AM05 run on HfSi2N4 in No. 9 (remark: doubtful: it includes the strain energy of another functional's geometry) finished: formation energy = -1.15 eV/atom
HSE06 hybrid DFT run on TiSiC2(11-20) in No. 156, 6.5 Å film finished: ionization energy = 4.65 eV
DFT-LDA run on ordered Hf0.5Zr0.5As2(1 0 0) in No. 31, 3.6 Å film finished: electron work function = 4.67 eV
PET-OMAD-S (machine-learned potential) run on WSnSe4 in Imma finished: Hill shear modulus = 18.24 GPa, E_Hill = 46.01 GPa, highest Γ-point phonon frequency of the simulation cell = 234.7 1/cm, Poisson's ratio from the Hill-averaged bulk and shear moduli = 0.262, aggregate compressional wave velocity V_P = 2.876 km/s, speed of sound (shear waves, polycrystal) = 1.635 km/s
PET-OMAD-S+D3(BJ) (machine-learned potential) run on MoSTe in No. 160, ultrathin sheet, 4 layers finished: cleavage energy E_cl = 1.12 J/m^2
DFT (PBE) run on InGaPAs(0 1 0) in No. 8, 8.1 Å film finished: EA = 3.84 eV
DFT (PBE) run on In2Ga2As3Sb in No. 160, neutral V(As) (next to 3 Ga and 1 In), 32-atom cell finished: average outward relaxation of the first-neighbor shell around the defect = -0.104 Å, maximum atomic displacement in the host lattice = 0.798 Å
DFT (PBEsol) run on ordered In0.5Ga0.5Sb(11-20) in No. 156, 8.9 Å film finished: mean NN distance = 2.682 Å, distance between the top and bottom atomic planes of the slab = 7.539 Å, minimum distance between any two atoms = 2.616 Å
r2SCAN meta-GGA run on Y4SeSTe4 in Imm2 finished: lattice parameter along the a axis = 4.530 Å, lattice parameter b = 19.60 Å, unit-cell parameter c = 7.861 Å
r2SCAN+rVV10 run on Zn2AsBr(11-20) in No. 160, 6.1 Å film finished: surface energy σ = 0.40 J/m^2
DFT (PBEsol) run on AuIn in No. 123 finished: V/N = 19.9 Å^3/atom
MACE-MPA-0 (machine-learned potential) run on TiMoPt2Ni2 in No. 8 finished: V/N = 14.0 Å^3/atom
r2SCAN meta-GGA run on Ta3TiC4 in Pm-3m, W substituting for Ti, 25% W (remark: doubtful) finished: mean density of states in a window of roughly ±0.4 eV centred on E_F = 0.319 states/eV per atom
HSE06@PBE run on ordered SnS1.25Se0.75 in No. 6, ultrathin sheet, 2 layers finished: calculated electronic band gap = 1.61 eV; vs experiment: bulk SnS1.25Se0.75 (alloy, P-3m1): optical gap 1.71 eV (300 K, piezoreflectance)
DFT (PBE) run on diamond cubic Si(0 0 1) in No. 227, 14.9 Å film, hydrogen-capped finished: ionization energy = 4.84 eV
DFT (PBEsol) run on Si2COS in Cc, (010) surface, 9.3 Å film finished: mean NN distance = 1.767 Å, distance between the top and bottom atomic planes of the slab = 8.665 Å, minimum distance between any two atoms = 1.606 Å
DFT (PBEsol) run on ordered Al0.2Sc0.8N in No. 87 finished: formation energy = -1.85 eV/atom
MACE-MPA-0 (machine-learned potential) run on M'-type LuTaO4 (remark: doubtful: it relaxed to a cell whose proportions differ from the given one's by over 8%) finished: V/N = 12.6 Å^3/atom; vs experiment: volume 11.92 Å³/atom (diffraction)
DFT (PBEsol) run on YInGaAlN4 in No. 8 finished: mean electronic dielectric constant ε_∞ = 6.703, zero-frequency electronic refractive index (directional average) = 2.589
HSE03 run on Sb2Se2Te in R-3m, sheet, 1 layer finished: calculated electronic band gap = 1.13 eV
DFT (PBEsol) run on Si4C3Ge in No. 38 finished: mean density of states in a window of roughly ±0.4 eV centred on E_F = 0.118 states/eV per atom
AM05 run on GeCSi3 in No. 8 (remark: doubtful: it includes the strain energy of another functional's geometry) finished: formation energy = 0.22 eV/atom
rVV10 run on LaRhSi3 in No. 107 finished: mean density of states in a window of roughly ±0.2 eV centred on E_F = 0.354 states/eV per atom
DFT (PBE) run on Lu2Si4TaNbO16 in P-4m2, neutral Si vacancy (site 1 of 3), 24-atom cell, from the pure elements finished: E_f = 10.45 eV